Calculated properties

alpha-Al2SrO4 | r²SCAN | volume 13.7 Å³ per atom [expt.: volume = 13.71 Å³/atom (diffraction)]
PtY2La in Pnma, ISPIN = 1 | r²SCAN | volume 29.4 Å³ per atom
AlBa3O in Pm-3m | r²SCAN | shear modulus 17 GPa | Young's modulus 43 GPa
InPd4Si in Pnma | GGA-PBEsol | shear modulus 34 GPa | Young's modulus 95 GPa
ScZr3N4 in C2/m, (101) surface | r²SCAN | surface energy 1.58 J/m²
BaTi6O13 in P-1 | r2SCAN+U | volume 11.6 Å³ per atom [expt.: volume = 11.44 Å³/atom (diffraction)]
zinc-blende CdS | derived from the RPA on formation and cohesion (on r2SCAN's orbitals) | heat of formation per weight by the RPA 1.041 kJ/g
V5CuO12 in C2 | r2SCAN+U | volume 13.2 Å³ per atom
Ca3Y4O9 in R32 | r2SCAN+rVV10 | formation energy -3.53 eV per atom
Na2BaSiS4 in I-42m | r²SCAN | formation energy -1.53 eV per atom
Ru3Ta in Pm-3m | PBEsol+DMFT at 600 K with a fixed double counting | magnetic ions' share of the states at the poorer edge of the gap by DMFT, taken as 0 if there is no gap or a wide band sets it 0.00 %
rock-salt LiBr in Fm-3m | r²SCAN | density 3.51 g/cm³ | energy above competing phases 7 meV/atom | cohesive energy 3.19 eV/atom [expt.: density = 3.46 g/cm³ (cubic, 298 K), cohesive energy = 622.48 kJ/mol (298.15 K, atomisation enthalpy at 298 K)]
Ba2Sb2O7 in Imma, (110) facet | r²SCAN | surface energy 0.86 J/m²
Sr3SiS4 in Pmmm | r²SCAN | volume 25.6 Å³ per atom
SbPO4 in P21/m | DD-r2SCANH with spin-orbit coupling | excess of the least direct gap over the band gap by DD-r2SCANH 0.40 eV
GdFeAl4 in Pmma | r2SCAN+DMFT at 600 K with a fixed double counting, paramagnetic | paramagnet's gap by DMFT 0.0 eV | mass enhancement by DMFT 1.22 | electronic heat capacity coefficient γ by DMFT, per formula unit 7.2 mJ/(mol K²) | instantaneous local moment by DMFT 1.642 μB | lasting local moment by DMFT 0.24 μB